Crystal & Symmetry & experiment & Method & Result \\
\hline
K3NiOTe & P2_1/m & - & r2SCAN & density 2.94 g/cm3; energy relative to the most stable decomposition products 45 meV atom⁻¹; E_coh per atom 3.18 eV atom⁻¹ \\
SrCuSeF & P4/nmm & SrCuSeF (P4/nmm): optical gap 2.8 eV (at an unstated temperature, by optical transmission, on a film) & HSE06 & theoretical minimum vertical gap between the valence and conduction bands 2.58 eV \\
Sr2Pb3F10 (strontium lead fluoride) & R-3m & - & HSE06 & theoretical bandgap 5.97 eV \\
CsYb2I4Cl & I4/mcm & - & r2SCAN+rVV10 & magnetic moment per atom 0.00 μB per atom \\
RbNiO2 (rubidium nickel oxide) & Pna2_1 & - & r2SCANh & theoretical bandgap 2.44 eV \\
La-Rh-Pt-Ga compound LaRhPtGa3 & P-6m2 & - & PBE & theoretical bandgap 0.00 eV \\
Na2TiS3 (sodium titanium sulfide) & C2/m & - & HSE06 & theoretical bandgap 2.04 eV \\
Ag2SnF6 & P-31m & - & r2SCAN & density 5.39 g/cm3; energy relative to the most stable decomposition products -41 meV atom⁻¹; E_coh per atom 3.65 eV atom⁻¹ \\